* LuB₁₂ [Fm3̄m]: DFT (r2SCAN) bare intraband plasma frequency ħω_p 5.45 eV, energy of the lowest plasmon mode 1.58 eV, photon-energy span of the clear window above the plasmon 0.00 eV, solar-weighted absorptance of an optically thick sample 51 %, visible light transmission (VLT) through a 10 nm film 47 %, interband ε2 averaged over 800–2500 nm 4.5; vs observed: plasma energy = 4.9 eV (at 20 K, by infrared reflectivity and ellipsometry, on a single crystal)